Calculated properties

DFT (PBEsol) predicts that titanium carbide in Immm, No. 71 (lattice parameters set to TiB values) has a density of states within about 0.4 eV of the Fermi level of 0.168 states/eV per atom.
DFT (PBEsol) predicts that Zn₂STe in R3m, No. 160 has a volume of 23 Å³ per atom.
r2SCAN+rVV10 gives BaTaO3 in Pm-3m (-1% biaxial strain in the (111) plane) a density of states within about 0.2 eV of the Fermi level of 0.226 states/eV per atom, an energy relative to the unstrained cell of 2.934 meV/atom and a mean in-plane stress, positive in tension of -3.203 GPa.
PBE0@PBE predicts that Mo₄SSe₅Te₂ in P3m1, No. 156 (P3m1 configuration, 15% heteroatomic pairs) has a calculated band gap of 1.4 eV.
PET-OMat-S (machine-learned potential) predicts that Ga4AlP5 in Imm2 (-0.5% biaxial strain in the (010) plane) has a volume of 21 Å³ per atom.
MS2 predicts that TiGeO₄ in Pmn2₁, No. 31 (lattice parameters set to SnGeO₄ values) has a calculated band gap of 1.7 eV.
DFT (PBEsol) predicts that AlGaInP₃ in Imm2, No. 44 has a static permittivity of 12.
GW (G₀W₀@PBE) predicts that HGaO₂ in Pnnm, No. 58 has a calculated smallest direct gap of 5.520 eV. Experiment gives HGaO2 (α, Pnma) an optical gap of 5.27 eV (direct allowed transition, sol-gel dip-coated film on quartz, UV-VIS absorption).
GW (G₀W₀@LDA) gives Cs2ClBr in P4/mmm (+1.2% biaxial strain in the (001) plane) a calculated band gap of 7.0 eV.
CHGNet 0.3.0+D3(BJ) (machine-learned potential) gives HgCdS₂ in P4̄m2, No. 115 a volume of 26 Å³ per atom.
MACE-MPA-0 (machine-learned potential) gives Mg₄SSeTe₂ in P3m1, No. 156 (remark: without LO-TO splitting) a top optical phonon of 340 cm⁻¹.
DFT-LDA gives zinc-blende BP in F-43m (+2.4% biaxial strain in the (110) plane) a volume of 12 Å³ per atom. In experiments on unstrained BP (F-43m), the volume is 11.68 Å³/atom (diffraction).